Simulation summary

[GGA-PBEsol] ordered Si0.25Ge0.75C (P-43m, no. 215), uniaxial strain ∥ [001]: +2%: static dielectric constant ε_0 = 11
[SevenNet-l3i5 (machine-learned potential)] SrCaFe2O6 (P4/mmm): V/N = 12 Å³ per atom
[HSE03] Cd8Se3Te5 (Pm), -1.2% uniaxial strain along [010]: calculated E_g (direct) = 0.903 eV
[GGA-PBEsol] Cu2NbN2Br (P-6m2): ΔH_f = -0.2 eV atom⁻¹
[GGA-PBEsol] LaIr3 (R-3m): V/N = 18 Å³ per atom
[GGA-PBEsol] Hg5SSe2Te2 (R3m, no. 160): mass density = 7.938 g/cm³, mean NN distance = 2.667 angstrom, lattice parameter a = 4.406 angstrom, lattice parameter c = 54.06 angstrom, average Hg-site bond length (4 nearest neighbors) = 2.704 angstrom
[GGA-PBEsol] C3Si (P-4m2, no. 115), (001) biaxial strain, ε = -1%: lattice parameter a = 2.755 angstrom, lattice parameter c = 4.114 angstrom, mass density = 3.411 g/cm³, mean NN distance = 1.674 angstrom, shortest center-to-vertex distance in the Si coordination polyhedron = 1.823 angstrom, longest Si bond length in the first coordination shell = 1.823 angstrom
[GGA-PBEsol] ordered Ba0.75Sr0.25Te (Pm-3m, no. 221), uniaxial strain ∥ [110]: -1%: reciprocal of the direction-averaged inverse hole effective mass = 0.351 m0, total energy per atom referenced to zero strain = 0.470 meV per atom, stress along the uniaxial loading direction (positive for tension) = -0.370 GPa
[GGA-PBE] Cs2AgScCl6 (P-3m1, no. 164): effective mass of electrons = 2.13 m0
[SCAN] In4SiO8 (C2/m, no. 12) (remark: doubtful: it includes the strain energy of another functional's geometry): ΔH_f = -1.9 eV atom⁻¹
[GGA-PBEsol] SrCuP (P63/mmc): density of states N(E) averaged over approximately E_F ± 0.2 eV = 0.121 states/eV per atom
[LDA] Ta3NbC3Si (Immm, no. 71): ΔH_f = -0.3 eV atom⁻¹
[vdW-DF-cx] BaMgGe (F-43m): G_H = 9.18 GPa, aggregate Young's modulus Y (VRH) = 25.27 GPa, second-order elastic constant C11 = 72.08 GPa, second-order elastic constant C12 = 14.78 GPa, second-order elastic constant C44 = 3.21 GPa, polycrystalline Poisson's ratio ν (Hill average) = 0.376
[PET-OMat-S (machine-learned potential)] Hf4NbN5 (I4/mmm, no. 139), (100) biaxial strain, ε = -1.2%: V/N = 11 Å³ per atom
[rev-vdW-DF2] Sn2SeS (Pmc21): mass density = 5.560 g/cm³, mean NN distance = 2.695 angstrom, lattice parameter a = 4.106 angstrom, cell length b = 4.420 angstrom, lattice parameter c = 11.47 angstrom, average Sn-site bond length (3 nearest neighbors) = 2.745 angstrom
[GGA-PBEsol] W: V/N = 16 Å³ per atom; vs experiment: volume 15.85 Å³/atom (298 K, diffraction)
[GGA-PBE] MnGaGe (P4/nmm, no. 129), (100) biaxial strain, ε = -1%: total magnetic moment per atom = 0.6 Bohr magnetons per atom; vs experiment: unstrained MnGaGe (P4/nmm): saturation moment per atom 0.5533 μB (4.2 K, saturation magnetization)
[GW (G0W0 from PBE)] InScO3 (P3m1, no. 156): calculated band gap = 2.1 eV
[mBJ] Cu2O (Pn-3m), +3% uniaxial strain along [111], other dimensions held: calculated band gap = 0.7 eV; vs experiment: unstrained Cu2O (cubic, Pn-3m): band gap 2.17 eV (298 K)
[PET-OMat-S (machine-learned potential)] Ag2AuI3 (P-3m1, no. 164) (remark: without LO-TO splitting): highest-frequency Γ mode without LO–TO splitting = 104 cm⁻¹
[GGA-PBE] Sc3InN4 (C2/m), C2/m order with 46% unlike pairs (remark: doubtful: it includes the strain energy of another functional's geometry): ΔH_f = -1.3 eV atom⁻¹
[PBE+U] monoclinic Sr2FeWO6: largest local magnetic moment (spin contribution) = 3.740 μ_B; vs experiment: ordered moment 3.86 μB (for Fe, 10 K, neutron powder diffraction)
[GGA-PBE] Ta2O5 (I4/mmm, no. 139), under an applied pressure of 3 GPa: V/N = 19 Å³ per atom; vs experiment: Ta2O5 (Pmmm) at ambient pressure: volume 12.73 Å³/atom (diffraction)
[GGA-PBE] SnSi2 (Fm-3m): V/N = 23 Å³ per atom
[GGA-PBE] ordered Hf0.125Ti0.875Si (Pm, no. 6), (001) biaxial strain, ε = -1.5%: calculated band gap = 0.0 eV
[CHGNet 0.3.0 (machine-learned potential)] Hf2CN (R-3m), +3% uniaxial strain along [0001]: V/N = 12 Å³ per atom
[GGA-PBE] SmCrGe3 (P63/mmc): V/N = 19 Å³ per atom
[MACE-MPA-0 (machine-learned potential)] InGaAl2S6 (Cm, no. 8): G_H = 28.42 GPa, aggregate Young's modulus Y (VRH) = 74.37 GPa, polycrystalline Poisson's ratio ν (Hill average) = 0.308, polycrystalline longitudinal sound velocity = 5.449 km s⁻¹, aggregate shear-wave velocity V_S = 2.869 km s⁻¹, elastic Debye temperature θ_D = 347.8 K
[r²SCAN] hexagonal ZnSe: second-order elastic constant C13 = 36.38 GPa, second-order elastic constant C33 = 129.3 GPa, second-order elastic constant C44 = 25.14 GPa, polycrystalline Poisson's ratio ν (Hill average) = 0.300, polycrystalline longitudinal sound velocity = 4.465 km s⁻¹, aggregate shear-wave velocity V_S = 2.384 km s⁻¹; vs experiment: ZnSe (F-43m): longitudinal speed of sound 4.27 km/s (298 K), transverse speed of sound 2.46 km/s; ZnSe (sphalerite, F-43m): Poisson's ratio 0.28 (CVD material)
[LDA+SOC] Mo, under an applied pressure of 6 GPa: density of states N(E) averaged over approximately E_F ± 0.2 eV = 0.633 states/eV per atom, average electron speed at the Fermi level = 7.850 10⁵ m/s, directionally averaged bare plasma frequency = 8.663 eV, orientationally averaged ρλ figure of merit = 5.965 10⁻¹⁶ Ω m²; vs experiment: Mo (Im-3m): product of resistivity and mean free path 7.7 10⁻¹⁶ Ω m² (film, 295 K, by Fuchs' model, Fuchs-Sondheimer fit of resistivity against thickness); Mo (Im-3m) at ambient pressure: plasma energy 7.5 eV
[PBEsol+D3] anatase-type SnO2 (remark: doubtful: it includes the strain energy of another functional's geometry): total energy with respect to the Fddd structure = -530.7 meV per atom
[PET-MAD-S 1.6 (machine-learned potential)] ZrNb4C2N3 (R3m, no. 160), (0001) biaxial strain, ε = -0.8%: total energy per atom referenced to zero strain = 1.685 meV per atom, mean in-plane stress (negative in compression) = -2.770 GPa